At the r²SCAN level, PbO2 (space group I4/m) (-4.5% uniaxial strain along [110]) shows a volume of 17.2 Å³ per atom. In the lab, unstrained PbO2 (P42/mnm) shows a volume of 13.87 Å³/atom (diffraction).